When monoclinic TaNbO5 (tantalum niobium oxide) in Pm (+1% uniaxial deformation along [001]) is calculated with GGA-PBEsol, the volume per atom is 13.8 Å³ per atom.
We ran GW (G₀W₀@PBE) on tetragonal zirconium(IV) oxide in P42/nmc (+3% uniaxial deformation along [001]) and found that its computed bandgap energy is 5.68 eV. When unstrained ZrO2 (tetragonal, P42/nmc) is measured, the band gap is 5.8 eV.
When rhombohedral barium metatitanate (+1.6% biaxial strain parallel to (10-10)) is calculated with WC, the volume per atom is 13.1 Å³ per atom. Experiment gives unstrained BaTiO3 (R3m) a volume of 12.83 Å³/atom (diffraction).
When orthorhombic Mg2HgO3 (magnesium mercury oxide) in Immm is calculated with GGA-PBE, the volume per atom is 11.6 Å³ per atom.
We ran DFT-LDA on orthorhombic GeNb3C3Sn in Pmm2 (same cell size and shape as GePb3C3Sn) and found that its computed bandgap energy is 0.00 eV.
We ran PET-OMat-S (machine-learned potential) on rhombohedral ordered Ga0.5Al0.5N in R3m and found that its lowest optical phonon frequency at Γ (imaginary shown as negative) is 179.0 1/cm.
We ran SevenNet-0 (machine-learned potential) on rhombohedral lithium metaniobate in R3 (R3 chemical order, 43% hetero-pairs) and found that its enthalpy of formation is -2.39 eV per atom. Experimentally, LiNbO3 (rhombohedral, R3c) has a formation enthalpy of -1342 kJ/mol (powder, 298 K, oxide melt solution calorimetry with thermochemical cycle).
We ran SevenNet-l3i5 (machine-learned potential) on trigonal NbMoCN in P3m1 (P3m1 chemical order, 62% hetero-pairs) and found that its stiffness matrix element C44 is 121.3 GPa, its ω_max(Γ) of the simulation cell is 637.2 1/cm and its configurational energy relative to the ordered P3m1 structure containing 25% unlike pairs is -0.820 meV/atom.
When WC-type tungsten mononitride is calculated with GGA-PBE, the longitudinal acoustic velocity (polycrystalline average) is 6.137 km s⁻¹, the polycrystalline shear wave velocity is 3.231 km s⁻¹ and the elastic-constant Debye temperature TD is 493.2 K.
We ran r2SCAN+rVV10 on hexagonal InB2N3 in P63/mcm and found that its directionally averaged hole effective mass (harmonic mean) is 1.091 mₑ.
When trigonal ordered In0.75Al0.25P0.875As0.125 in P3m1 is calculated with PET-OMAD-S (machine-learned potential), the stiffness matrix element C44 is 27.38 GPa, the Voigt-Reuss-Hill Poisson ratio ν_VRH is 0.293, the Vickers hardness (empirical model) is 4.793 GPa, the longitudinal acoustic velocity (polycrystalline average) is 4.963 km s⁻¹, the polycrystalline shear wave velocity is 2.687 km s⁻¹ and the elastic-constant Debye temperature TD is 307.7 K.
When rhombohedral TiSiC2 in R3m is calculated with GGA-PBE, the enthalpy of formation is -0.10 eV per atom.
We ran SevenNet-l3i5 (machine-learned potential) on monoclinic Ba2BiTaO6 and found that its enthalpy of formation is -2.54 eV per atom.
When monoclinic ordered InP0.25As0.5Sb0.25 in Cm is calculated with GGA-PBEsol, the d_min(Sb–first shell) is 2.752 Å and the longest center-to-vertex distance in the Sb coordination polyhedron is 2.795 Å.
We ran SevenNet-l3i5+D3(BJ) (machine-learned potential) on MgSn5O6 in Cm (remark: doubtful: the cell is unstable against strain in DFT) and found that its GH is 18.83 GPa, its polycrystalline Young's modulus (Hill) is 48.08 GPa, its Voigt-Reuss-Hill Poisson ratio ν_VRH is 0.276, its longitudinal acoustic velocity (polycrystalline average) is 3.285 km s⁻¹, its polycrystalline shear wave velocity is 1.826 km s⁻¹ and its elastic-constant Debye temperature TD is 233.2 K.
When monoclinic lead(II) selenite in P21/m is calculated with HSE06@PBE, the computed bandgap energy is 3.89 eV. When it is measured, the band gap is 3.17 eV.
When tetragonal ordered InP0.5As0.5 in P-4m2 (+4.5% axial strain along [001] at fixed cross-section) is calculated with r²SCAN, the energy relative to the unstrained structure is 14.59 meV/atom and the uniaxial stress (tension positive) is 3.882 GPa.
We ran GGA-PBE on monoclinic RuCo3Si8 (ruthenium cobalt silicide) in C2/m (at 1.5 GPa) and found that its electronic density of states near the Fermi level (within about 0.4 eV) is 0.429 states/eV per atom.
We ran GGA-PBE on monoclinic Cu7In3 intermetallic in C2 (+2% axial strain along [010] at fixed cross-section) (remark: doubtful) and found that its uniaxial stress (tension positive) is 2.619 GPa.
We ran PBE+D3(BJ) on hexagonal ordered GaSe0.5S0.5 in P-6m2 (-2% uniaxial deformation along [1-100]) and found that its computed Eg (direct) is 1.212 eV.
We ran GGA-PBE on triclinic In2PO5 in P-1 (-1.5% biaxial strain parallel to (001)) and found that its electron band mass is 0.61 mₑ.
When Pb2HfSnO6 in P4/mmm is calculated with DFT-LDA, the volume per atom is 13.5 Å³ per atom.
When Zr2S3Se in R3m is calculated with PBE+D3(BJ), the theoretical density is 4.441 g/cm3, the average nearest-neighbor distance ⟨dNN⟩ is 2.596 Å, the a-axis lattice constant is 3.567 Å, the unit-cell parameter c is 36.42 Å and the mean distance between the zirconium site and the 6 closest atoms is 2.609 Å.
When tetragonal YAgTe2 (yttrium silver telluride) in P-421m (+1% uniaxial deformation along [110]) is calculated with MACE-MPA-0 (machine-learned potential), the energy relative to the unstrained structure is 0.554 meV/atom and the uniaxial stress (tension positive) is 0.584 GPa.